## WSSe, 2D sheet
vdW-DF results
remark: doubtful
E_vac − E_CBM: 4.54 eV

## SnSiO4 (space group F-43m)
LDA results
volume: 22.4 Å³/atom

## HfSe2, 2D sheet
PBE0@PBE results
E_vac − E_CBM: 4.31 eV

## In2Te3, 2D sheet, bilayer, 0° twist, Te over deeper-lying Te
PBE+D3(BJ) results
cell parameter a: 4.266 angstrom
mean nearest-neighbour distance: 2.936 angstrom
thickness d from the bottommost to the topmost atom: 16.31 angstrom
distance between the centres of the two layers: 9.397 angstrom

## TiSe2, 2D sheet, bilayer, 0° twist, Se atop Se
PET-OMat-S+D3(BJ) (machine-learned potential) results
interlayer binding energy Eb of the two sheets: 0.291 J m⁻²

## Sc2TaNbRu2Fe2 (space group Pma2), superlattice with 2/2 periodicity
LDA results
net magnetic moment μ: 0.00 Bohr magnetons per atom

## Y6AlGaC2 (space group Fm-3m), superlattice with 1/1 periodicity
optB88-vdW results
volume: 23.0 Å³/atom

## InGaAl2O6 (space group Cm), superlattice with 1/1 periodicity
optB86b-vdW results
remark: doubtful: it includes the strain energy of another functional's geometry
ΔEf: -2.53 eV atom⁻¹

## Sc2O3 (space group P-3m1)
PBE results
electron effective mass m*: 0.92 m_0

## 1T-TiS2 (space group P-3m1)
r2SCAN+D3(BJ) results
volume: 19.0 Å³/atom
experiment: volume = 18.96 Å³/atom (diffraction)

## PbSiGe2 (space group P3m1)
PET-OMAD-S (machine-learned potential) results
isotropic shear modulus μ (Hill approximation): 26.12 GPa
modulus of elasticity (Hill average): 67.24 GPa
elastic stiffness coefficient c11: 88.42 GPa
elastic stiffness coefficient c12: 37.65 GPa
elastic stiffness coefficient c13: 28.02 GPa
elastic stiffness coefficient c33: 109.4 GPa

## SnSb2Se2Te2, 2D sheet, bilayer, 0° twist, Te atop Te
HSE06@PBE results
remark: doubtful: the step to a band edge, which was taken from another method's bands, may not hold here
E_vac − E_CBM: 4.73 eV

## fluorite HfO2
MACE-MPA-0+D3(BJ) (machine-learned potential) results
volume: 10.7 Å³/atom
experiment: volume = 11.15 Å³/atom (diffraction)

## LaYCF (space group P3m1), superlattice with 3/3 periodicity
PBEsol results
ρ_calc: 6.206 g/cm^3
mean nearest-neighbour distance: 2.519 angstrom
cell parameter a: 3.620 angstrom
unit-cell edge length c: 18.30 angstrom
mean bond length at the La site for 6-fold coordination: 2.675 angstrom
mean bond length at the Y site for 6-fold coordination: 2.512 angstrom

## AlInGaP3 (space group Pc), superlattice with 2/2 periodicity
PBEsol results
mean bond length at the In site for 4-fold coordination: 2.515 angstrom
mean bond length at the Al site for 4-fold coordination: 2.366 angstrom

## SnSi2 (space group I41/amd)
PET-OMat-S (machine-learned potential) results
isotropic shear modulus μ (Hill approximation): 39.35 GPa
modulus of elasticity (Hill average): 97.69 GPa
elastic stiffness coefficient c11: 119.5 GPa
elastic stiffness coefficient c12: 26.33 GPa
elastic stiffness coefficient c13: 43.57 GPa
elastic stiffness coefficient c33: 100.3 GPa